## Ba2MnAs2O9 (P21/m)
PBE+U results
highest spin magnetic moment among all atomic sites: 3.090 μ_B

## LuAgMnO4 (Pbcm)
DFT-r2SCAN results
highest spin magnetic moment among all atomic sites: 3.020 μ_B

## Ti2CrPt (Fm-3m), fixed Ti2MoPt cell
DFT-PBEsol results
highest spin magnetic moment among all atomic sites: 0.000 μ_B
Poisson's ratio from the Hill-averaged bulk and shear moduli: 0.324
polycrystalline P-wave velocity: 5.068 km s⁻¹
transverse elastic wave velocity in the polycrystal: 2.587 km s⁻¹
Debye temperature (elastic): 349.9 K

## Cu4CrMn3O8 (R-3m)
PBE+U results
highest spin magnetic moment among all atomic sites: 4.180 μ_B

## MnFe2PdAs8 (P2/m)
DFT-PBE results
highest spin magnetic moment among all atomic sites: 0.940 μ_B

## GeMnO3 (R-3), on the lattice of GeTiO3
DFT (LDA) results
highest spin magnetic moment among all atomic sites: 2.869 μ_B
experiment: unstrained GeMnO3 (orthorhombic, Pbca): ordered moment 4.37 μB (for Mn, 1.1 K, Mn I site)

## H2InFeO4 (Pm)
AM05 results
remark: not the ground state
highest spin magnetic moment among all atomic sites: 3.743 μ_B

## Hf2TiVO8 (P2)
DFT-PBEsol results
highest spin magnetic moment among all atomic sites: 0.935 μ_B

## Ti3VO8 (C2/m)
DFT-r2SCAN results
highest spin magnetic moment among all atomic sites: 0.931 μ_B

## CdMn2ZnTe4 (Cm), +2% equibiaxial strain in (001)
DFT-PBEsol results
highest spin magnetic moment among all atomic sites: 4.281 μ_B
strain energy per atom: 3.646 meV per atom
mean in-plane stress (negative in compression): 1.006 GPa

## strontium nickel molybdate (I4/m), +3% [100] uniaxial strain, lateral dimensions fixed
r²SCAN+rVV10 results
highest spin magnetic moment among all atomic sites: 1.680 μ_B
experiment: Sr2NiMoO6 (I4/m): ordered moment 1.88 μB (for Ni, at 20 K, by neutron diffraction, on a powder)

## BaBe2V2O8 (P-3m1)
DFT-r2SCAN results
highest spin magnetic moment among all atomic sites: 0.000 μ_B